Calculated properties

## WMoCuAl5 (space group P4/mmm)
revPBE results
D(E) averaged from about 0.4 eV below to about 0.4 eV above E_F: 0.169 states/eV per atom

## InAl3Sb4 (space group No. 215), As(Sb), 1 out of 16
revPBE results
remark: doubtful: it includes the strain energy of another functional's geometry
substitution energy: -0.4 eV

## MnNbP (space group No. 62)
GGA-PBEsol results
D(E) averaged from about 0.4 eV below to about 0.4 eV above E_F: 0.830 states/eV per atom
spin polarisation in the vicinity of the Fermi level: -35.40 %
largest single-site spin moment (m_max): 0.927 Bohr magnetons
experimental value: ordered moment = 1.2 μB (orthorhombic Pnma, for Mn, earlier magnetic structure determination)

## ReWO6 (space group No. 123), Nb(W), 1 out of 4
GGA-PBE results
remark: doubtful: it includes the strain energy of another functional's geometry
substitution energy: -0.8 eV

## MoTiN (space group No. 109)
r2SCAN meta-GGA results
D(E) averaged from about 0.2 eV below to about 0.2 eV above E_F: 0.690 states/eV per atom

## GaInCu2O4 (space group No. 164), Hg(Ga), 1 out of 4
GGA-PBE results
remark: doubtful
net spin magnetic moment per cell: 0.999 Bohr magnetons

## Mg2SiGeO6 (space group Cm)
GGA-PBE results
crystallographic density D_x: 4.089 g/cm³
average nearest-neighbor distance ⟨d_NN⟩: 1.829 angstrom
unit-cell edge length a: 11.04 angstrom
b lattice parameter: 2.911 angstrom
c: 6.436 angstrom
lattice angle β of the conventional cell: 105.5 degrees

## Bi2SSeTe (space group No. 160), 2D sheet, 2 ML
r2SCAN meta-GGA results
remark: doubtful
E_vac − E_VBM: 6.0 eV

## GeSi3O8 (space group No. 12), Ag(Si) (site 2 of 2), 1 out of 9
GGA-PBE results
net spin magnetic moment per cell: 1 Bohr magnetons
largest single-site spin moment (m_max): 0.371 Bohr magnetons

## nickel disilicide (NiSi2) (space group No. 225), (110)-oriented surface, film thickness 13.5 Å
PET-OMat-S (machine-learned potential) results
specific surface energy: 1.1 J m⁻²

## Ti3Hf2CN4 (space group No. 166)
DFT-LDA results
D(E) averaged from about 0.4 eV below to about 0.4 eV above E_F: 0.374 states/eV per atom

## CuGaBr4 (space group P2/m), sheet, 3 layers
HSE06 hybrid DFT results
calculated band-gap energy: 1.6 eV

## LuN (space group Fm-3m)
DFT-LDA results
remark: doubtful
longitudinal acoustic velocity (polycrystalline average): 5.858 km/s
polycrystalline transverse sound velocity: 3.621 km/s
elastic Debye temperature θ_D: 510.0 K

## delafossite copper scandium oxide (space group No. 166), neutral v(O), supercell of 28 atoms
GGA-PBEsol results
maximum displacement of a host atom from its unrelaxed position: 0.324 angstrom

## GeSb2Se2Te2 (space group No. 160), Ga(Ge), 1 out of 4
r2SCAN+rVV10 results
remark: doubtful: it includes the strain energy of another functional's geometry
substitution energy: -0.2 eV

## ZrTiO4 (space group C2), (100) surface, 7.3 Å film
GGA-PBEsol results
average nearest-neighbor distance ⟨d_NN⟩: 1.879 angstrom
slab thickness between the outermost nuclei: 6.697 angstrom
minimum interatomic distance: 1.783 angstrom

## ZrPI (space group No. 156)
r2SCAN+rVV10 results
lowest optical phonon frequency at Γ (imaginary shown as negative): 91.28 cm⁻¹

## GeSi4 (space group No. 8), P(Si) (site 1 of 8), 1 out of 24
rSCAN results
calculated widest gap in the density of states around E_F: 0.700 eV
calculated energy of the lowest unoccupied state relative to the highest occupied state: 0.000 eV
experimental value: Si0.8Ge0.2 (alloy, amorphous): optical gap = 1.62 eV (film, hydrogenated (a-Si1-xGex:H), glow discharge)

## CdI2-type hafnium diselenide, 2D sheet, 3 ML
DFT-LDA results
E_vac − E_CBM: 5.3 eV

## SnHfS4 (space group No. 74), neutral v(S) (next to 1 Hf and 2 Sn), 24 atoms per supercell, pure elements as reference
GGA-PBE results
defect formation enthalpy ΔH_f: 0.9 eV

## ZrTi2CN2 (space group No. 156)
r2SCAN meta-GGA results
unit-cell edge length a: 3.116 angstrom
c: 7.602 angstrom

## β-NbNO, (001)-oriented surface, film thickness 7.6 Å
PBE0@PBE results
calculated band-gap energy: 3.7 eV
experimental value: NbNO (P21/c): optical gap = 2.1 eV (at an unstated temperature, on a film)

## tetragonal zirconia, (100)-oriented surface, film thickness 5.4 Å
HSE03 results
E_vac − E_CBM: 1.9 eV
experimental value: ZrO2 (phase not stated): electron affinity = 2.5 eV

## NbTa3 (space group No. 65), (010)-oriented surface, film thickness 4.7 Å
GGA-PBE results
specific surface energy: 2.3 J m⁻²